First-principles data

| formula | symmetry | system | method | result | experiment |
|---|---|---|---|---|---|
| ZrCl2 | P63/mmc | - | r2SCAN+D4 | volume 21.9 Å³ per atom | ZrCl2 (R3m): volume 21.33 Å³/atom (diffraction) |
| TiNb2AlB8 | P6/mmm, #191 | - | r²SCAN | magnetic moment 0.00 μB per atom | - |
| CoNiB (111) | Fmmm, #69 | - | r²SCAN | surface energy 2.67 J/m² | - |
| ScBeB2 | P-3m1, #164 | spin-orbit: if heavy | r²SCAN | logarithmic mean energy of the phonons that couple 43.8 meV; London penetration depth without defects in r2SCAN, with any correction for spin-orbit coupling 46 nm; coherence length without defects in r2SCAN, with any correction for spin-orbit coupling 133 nm; spread of the superconducting gap over the Fermi surface in r2SCAN, with any correction for spin-orbit coupling 54 %; product of λ and the phonons' mean square energy in r2SCAN, with any correction for spin-orbit coupling 1482 meV² | - |
| LuScTe2 | R-3m, #166 | - | r²SCAN | formation energy -1.25 eV per atom | - |
| LiScIrH6 | F-43m, #216 | spin-orbit: if heavy | Eliashberg theory (on r2SCAN's linear response, with PBEsol's spin-orbit correction) | coherence length without defects in r2SCAN, with any correction for spin-orbit coupling 44 nm; spread of the superconducting gap over the Fermi surface in r2SCAN, with any correction for spin-orbit coupling 22 %; product of λ and the phonons' mean square energy in r2SCAN, with any correction for spin-orbit coupling 3647 meV² | - |
| PbSn2GeTe4 | R3m | - | r2SCAN+rVV10 | magnetic moment 0.00 μB per atom | - |
| CuAlTe2 | P-4m2 | carriers: electrons | PBEsol, with the gap widened to HSE06's | electronic permittivity with the gap widened to HSE06's 8.2; static permittivity with the gap widened to HSE06's 9.8 | - |